Simulation summary

Formula  Space group  Case  experimental value  Method  Remark  Result
SnGe3  R3m, No. 160  neutral Sn-site vacancy (V_Sn) (site 2 of 2), 32-atom cell, Ge-rich  -  DFT-PBEsol  -  E_form 2.2 eV
Hf3NbC4  Cmmm  -  -  HSE12s  -  density of states within about 0.4 eV of the Fermi energy 0.171 states/eV per atom
Mg4Zn3O7  R3, No. 146  neutral Zn-site vacancy (V_Zn), 28-atom cell  -  LAK  -  net spin magnetization integrated over the cell 2 μB; largest atomic spin magnetic moment 0.240 μB
RhNbO4  I41md, No. 109  (100) face, 10.1 Å film  -  WC  -  work function Φ 6.2 eV
Fe3Co2  P4/mmm, No. 123  (110) face, 5.9 Å film  -  DFT-PBEsol  -  surface energy γ 2.8 J m⁻²
Al8C3N4  R-3m  P substituting for C (6-fold site), 1 in 9  -  DFT-r2SCAN  -  ΔE_sub 2.3 eV
Zn3S2Se  Cmc21, No. 36  (110) face, 11.3 Å film  -  PBEsol+D3(BJ)  doubtful: it includes the strain energy of another functional's geometry  surface energy γ 0.7 J m⁻²
copper selenate  C2/c, No. 15  -  CuSeO4 (Pnma): ordered moment 0.9 μB (for Cu, give or take 0.1, at 7.2 K, by neutron diffraction, on a powder)  DFT-PBEsol  -  largest atomic spin magnetic moment 0.614 μB
palladium silicide  P31m, No. 157  Pd-site Au (Au_Pd) (4-fold site), 1 in 18  -  DFT-r2SCAN  -  ΔE_sub 1.2 eV
HfSeHBr  R3m, No. 160  sheet, 2 layers  -  r2SCAN+SOC  doubtful  CBM depth below vacuum 5.2 eV
InRhF6  C2/m, No. 12  sheet, 2 layers  -  optB88-vdW  -  calculated electronic band gap 1.6 eV
Ga5AlAsSb5  P3m1, No. 156  -  -  DFT-r2SCAN  -  lattice constant a 4.279 angstrom; c 21.17 angstrom
NaAlSe2  I4/mcm, No. 140  (100) face, 7.5 Å film  -  GW (G0W0 from r2SCAN)  -  calculated direct band gap 4.830 eV
Sc3Pd2Ni  P-3m1, No. 164  (10-10) face, 11.8 Å film  -  DFT-HSE06  -  calculated electronic band gap 0.0 eV
PdNi5Se8  I-4m2  neutral Pd-on-Se antisite (next to 4 Ni), 28-atom cell  -  DFT-HSE06  -  density of states within about 0.4 eV of the Fermi energy 0.332 states/eV per atom
hcp cobalt  P63/mmc, No. 194  -  band gap 0 eV (a metal, no gap)  DFT (LDA)  -  calculated electronic band gap 0.0 eV
NaRhF6  Fm-3m, No. 225  F-site O (O_F), 16.7% O  -  DFT-PBEsol  -  spin polarization near the Fermi level 32.71 %
Y8AsP3Te4  R-3m, No. 166  Y-site Sc (Sc_Y) (next to 1 As, 2 P and 3 Te), 1 in 16  -  DFT-PBEsol  -  density of states within about 0.4 eV of the Fermi energy 0.355 states/eV per atom
IrZn2Ge  -  (0001) film, about 8 Å thick (on the ordered crystal's own axes)  -  DFT-r2SCAN  -  density of states within about 0.2 eV of the Fermi energy 0.208 states/eV per atom
Ag2PdF4  P21/c, No. 14  (010) face, 4.4 Å film  -  DFT-HSE06  doubtful: it includes the strain energy of another functional's geometry  surface energy γ 0.3 J m⁻²
CsYbI3  Pnma, No. 62  -  -  DD-r2SCANH  4f levels left out  calculated width of the largest electronic gap close to E_F 6.094 eV; calculated E_LUMO − E_HOMO 6.094 eV
Pt2Ni4Al5Ga  I4mm, No. 107  far pair  -  HISS  doubtful: it includes the strain energy of another functional's geometry  pair interaction energy (negative = attractive) 0.203 eV
Sr2CaAu  Cmcm  Na substituting for Ca, 1 in 6  -  DFT-r2SCAN  -  density of states within about 0.4 eV of the Fermi energy 0.858 states/eV per atom
D019 WIr3  -  -  -  vdW-DF2  -  ΔH_f -0.3 eV/atom
KScSe2  R3m  (11-20) surface, 17.7 Å film  -  DFT-r2SCAN  -  E_vac − E_VBM 4.6 eV
CoPd2Al3  P4/mmm, No. 123  Co-site Au (Au_Co), 1 in 4  -  WC  doubtful: it includes the strain energy of another functional's geometry  ΔE_sub 0.8 eV
Ti3Ta2NbRu6  Fmm2, No. 42  -  -  DFT-PBEsol  -  density of states within about 0.4 eV of the Fermi energy 1.099 states/eV per atom
TmSeO3Cl  Pnma, No. 62  (010) face, 6.9 Å film  -  DFT-r2SCAN  -  E_vac − E_VBM 7.5 eV
BaSc2O4  Cmcm  N substituting for O (next to 3 Sc), 1 in 24  -  DFT-r2SCAN  -  net spin magnetization integrated over the cell 1 μB; largest atomic spin magnetic moment 0.696 μB
MgCdS2  Cm, No. 8  (010) face, 10.2 Å film  -  DFT-HSE06  -  surface energy γ 0.5 J m⁻²
LuSc3In2F14  Imm2, No. 44  -  -  DFT-HSE06  doubtful: it includes the strain energy of another functional's geometry  mixing energy relative to Sc2InF7 and Lu2InF7 in the Cmmm structure 3.328 meV/atom
thallium tin trichloride  R3c, No. 161  neutral Sn-on-Tl antisite defect (Sn_Tl), 30-atom cell  -  TASK  -  net spin magnetization integrated over the cell 1 μB; largest atomic spin magnetic moment 0.365 μB